Simulation summary

We ran hybrid DFT (HSE06) on CoCu2Ba2O2S2 (I4/mmm, tetragonal) and found that its calculated E_g is 0.0 eV.

When CO2 (carbon dioxide) (R-3m, rhombohedral) is calculated with QSGW, the calculated E_g is 12.1 eV.

We ran DFT (r2SCAN) on AcKPH (P4/nmm, tetragonal) and found that its calculated E_g is 1.1 eV.

We ran r²SCAN+SOC on C49 hafnium digermanide (+1% uniaxial strain along [001]) and found that its calculated E_g is 0.0 eV. Measurements on unstrained HfGe2 (Cmcm) find a band gap of 0 eV (a metal, no gap).

We ran hybrid DFT (HSE06) on MgHgS2 (I-42d) and found that its calculated E_g is 2.3 eV.

When BSeCl (Amm2) is calculated with r²SCAN+D3(BJ), the calculated E_g is 2.3 eV.

We ran DFT (PBEsol) on B4AlSb3As2 (Imm2) (+2.25% uniaxial strain along [001]) and found that its calculated E_g is 0.0 eV.

We ran optB88-vdW on GaIrCaSi (R3m, rhombohedral) and found that its calculated E_g is 0.0 eV.

We ran hybrid DFT (HSE06) on Ga5PtZr (P4/mmm, tetragonal) and found that its calculated E_g is 0.0 eV.

We ran hybrid DFT (HSE06) on GaCuSSe (I2_12_12_1, orthorhombic) and found that its calculated E_g is 1.8 eV. When GaCuSSe (I-42d) is measured, the optical gap is 1.92 eV (temperature not clearly stated, probably 77 K, absorption).

We ran HSE06+D3(BJ) on 2H-tungsten diselenide (+2.25% biaxial strain in the (0001) plane, other dimensions held) and found that its calculated E_g is 1.3 eV. Experiment gives unstrained WSe2 (layered bulk crystal, P63/mmc) a band gap of 1.32 eV (scanning tunnelling spectroscopy).

We ran DFT (r2SCAN) on NbP2 (niobium diphosphide) (C2/m, monoclinic) (+1% biaxial strain in the (001) plane) and found that its calculated E_g is 0.0 eV.

When TlAgSe2 (R-3m, rhombohedral) (+2.4% biaxial strain in the (11-20) plane, other dimensions held) is calculated with DFT (PBEsol), the calculated E_g is 0.0 eV. When unstrained TlAgSe2 (phase not stated) is measured, the band gap is 0.72 eV.

We ran hybrid DFT (HSE06) on cubic perovskite BaMoO3 (Pm-3m) (+2.4% biaxial strain in the (001) plane) and found that its calculated E_g is 0.0 eV.

When Sn2Cu4Se3STe2 (P1, triclinic) is calculated with DFT (r2SCAN), the calculated E_g is 0.0 eV.

When TlLi2AsI6 (R-3, rhombohedral) (-1% uniaxial strain along [0001]) is calculated with WC, the calculated E_g is 1.8 eV.